Simulation summary

Formula  Symmetry  System  measured  Theory  Remark  Result
monoclinic ZrSnS2Se2  No. 6  -  -  LDA  -  volume 24 Å³/atom
rhombohedral InAl2GaO6  No. 146  -  -  GW (G₀W₀@PBE)  -  computed band gap 4.7 eV
Cd2Zn4Se3Te3  P3m1  neutral Zn vacancy (site 1 of 4), 36-atom cell  -  GGA-PBEsol  -  mean outward shift of the defect site's first shell of neighbours -0.209 Å; largest shift of a host atom 0.261 Å
monoclinic TaMoS4  No. 8  -  -  PET-MAD-S 1.6 (machine-learned potential)  doubtful: it includes the strain energy of another functional's geometry  formation energy -1.1 eV/atom
sphalerite-type ZnTe  -  (110)-oriented surface, slab thickness = 10.6 Å  ionisation energy 5.76 eV ((110) face)  HSE  -  ionization energy 5.6 eV
BaHfN2  R3m  (11-20) surface, 7.3 Å film  -  GGA-PBEsol  -  surface energy 0.9 J/m2
hexagonal NbSiC2  No. 186  point defect P_C (next to 1 Nb and 3 Si), 1 out of 16  -  r²SCAN  -  density of states within about 0.4 eV of the Fermi level 0.357 states/eV per atom
monoclinic MgBe3O4  No. 8  (010)-oriented surface, slab thickness = 7.1 Å  -  MACE-MPA-0 (machine-learned potential)  -  surface energy 0.9 J/m2
TiIrSi2  P21/m  (010) surface, 8.0 Å film  -  GGA-PBE  -  computed band gap 0.0 eV
monoclinic PbSnSSe  No. 8  -  -  SevenNet-0 (machine-learned potential)  -  volume 28 Å³/atom
tetragonal Co2ZrSi2  No. 139  (100)-oriented surface, slab thickness = 3.7 Å  -  optB86b-vdW  doubtful: it includes the strain energy of another functional's geometry  surface energy 2.7 J/m2
trigonal GeSiCSn  No. 156  neutral point defect V_Ge, 36-atom supercell, referenced to the pure elements  -  PBE+D3(BJ)  doubtful: it includes the strain energy of another functional's geometry  formation energy 2.1 eV
In4Ga2AsP5  Cm  -  -  HSE  doubtful: it includes the strain energy of another functional's geometry  energy of mixing from In2GaP3 and In2GaAs3 in the Imm2 structure -0.537 meV/atom
orthorhombic FeNiB2  No. 26  -  -  PET-OMat-S (machine-learned potential)  -  volume 8 Å³/atom
rutile GeO2  -  point defect Bi_Ge, 1 out of 8  -  r²SCAN+rVV10  -  computed gap between filled and empty levels 0.000 eV
Mn2AgAl  P4/mmm  Cu substituting for Mn, 12.5% Cu  -  LDA  not the ground state  density of states within about 0.4 eV of the Fermi level 0.790 states/eV per atom; spin polarisation near the Fermi level -25.10 %; net spin moment of the cell 18.36 μB; largest spin moment on one atom 2.735 μB
SnGeSi4O12  C2  -  -  PBE0@PBE  -  computed band gap 6.6 eV
anti-CdCl2-type Cs2O  No. 166  (11-20)-oriented surface, slab thickness = 4.1 Å  -  PET-MAD-S 1.6+D3(BJ) (machine-learned potential)  -  surface energy 0.3 J/m2
Pt6Si3Ge  C2/m  -  -  r²SCAN  doubtful: it includes the strain energy of another functional's geometry  formation energy -0.6 eV/atom
tetragonal Ni6InAs  No. 123  point defect Hg_In, 1 out of 4  -  GGA-PBEsol  doubtful  density of states within about 0.4 eV of the Fermi level 0.743 states/eV per atom
trigonal HfNbN2  No. 164  (11-20)-oriented surface, slab thickness = 6.0 Å  -  LDA  -  work function 4.2 eV
tetragonal HfZrO4  No. 119  -  -  r²SCAN  -  volume 14 Å³/atom
trigonal Nb6CN2  No. 149  -  -  PET-MAD-S 1.6 (machine-learned potential)  -  formation energy -0.9 eV/atom
Cd2HgS3  I-4m2  -  -  GGA-PBEsol  -  computed widest gap near the Fermi level 0.436 eV; computed gap between filled and empty levels 0.436 eV
hexagonal TiMoS4  No. 187  -  -  rev-vdW-DF2  -  lattice constant a 3.239 Å; lattice constant c 12.12 Å
GaAl3As2Sb2  Pm  -  -  SevenNet-0 (machine-learned potential)  -  shear modulus (Hill average) 21.21 GPa; Young's modulus (Hill average) 56.09 GPa; Poisson's ratio (Hill average) 0.322; Vickers hardness (empirical estimate) 3.203 GPa; longitudinal speed of sound in a polycrystal 4.358 km/s; transverse speed of sound in a polycrystal 2.233 km/s
In3AlGaP3As2  Cm  -  -  PET-MAD-S 1.6 (machine-learned potential)  -  bulk modulus 65 GPa
hexagonal ZrCo6Ge6  No. 191  (10-11)-oriented surface, slab thickness = 7.6 Å  -  GGA-PBE  -  work function 4.8 eV
tetragonal MnFe  No. 123  (110)-oriented surface, slab thickness = 3.4 Å  -  GGA-PBEsol  doubtful  work function 4.8 eV
hexagonal Y2O3  No. 164  (0001)-oriented surface, slab thickness = 17.7 Å  Y2O3 (cubic, Ia-3): mean surface energy 1.66 J/m² (surface enthalpy)  LDA  -  surface energy 1.1 J/m2
orthorhombic Cs2Pb2ICl3Br2  No. 69  -  -  GGA-PBEsol  -  mean distance from I to its 2 nearest neighbours 3.128 Å
LiNbO3-type LiOsO3  -  -  -  GGA-PBE  doubtful: it includes the strain energy of another functional's geometry  formation energy -1.4 eV/atom